DFT results

* Pt₂ZnGa₂ (space group P3̄m1, #164), Ag incorporated on the Zn sublattice, substitution level 1/6: r2SCAN+SOC electronic DOS in a window of about ±0.4 eV centered on the Fermi energy 0.316 states/eV per atom
* RuRhAl₂ (space group Fm3̄m, #225), neutral Al-on-Rh antisite defect, supercell of 32 atoms: AM05 (remark: doubtful) electronic DOS in a window of about ±0.4 eV centered on the Fermi energy 0.253 states/eV per atom
* Ti₄AuZn (space group P4/mmm, #123), Nb incorporated on the Ti sublattice (next to 8 Ti and 4 Zn), substitution level 1/16: HISS electronic DOS in a window of about ±0.4 eV centered on the Fermi energy 0.437 states/eV per atom
* Ag₁₄InSn (space group P4/mmm, #123), neutral In-on-Ag antisite defect (site 2 of 5), supercell of 32 atoms: LDA electronic DOS in a window of about ±0.4 eV centered on the Fermi energy 0.296 states/eV per atom
* Cd₄SnSe₅ (space group C2/m, #12), neutral Cd vacancy (site 1 of 2), supercell of 30 atoms: HSE06 electronic DOS in a window of about ±0.4 eV centered on the Fermi energy 0.149 states/eV per atom
* triclinic copper tungstate (space group P1̄, #2): PBEsol (remark: not the ground state) electronic DOS in a window of about ±0.4 eV centered on the Fermi energy 0.209 states/eV per atom, spin polarization near the Fermi level -23.79 %, largest local spin magnetic moment μ_spin 0.607 μ_B; vs lab value: ordered moment = 0.67 μB (for Cu)
* Sr2PtPd3Ga4 (space group P-4m2), neutral Pt-on-Ga antisite (site 1 of 3), 30-atom cell: HSE06 electronic DOS in a window of about ±0.4 eV centered on the Fermi energy 0.395 states/eV per atom
* TaNbCN (space group P3m1, #156), O incorporated on the N sublattice (site 3 of 3), substitution level 1/12: r2SCAN+D3(BJ)-ATM electronic DOS in a window of about ±0.4 eV centered on the Fermi energy 0.350 states/eV per atom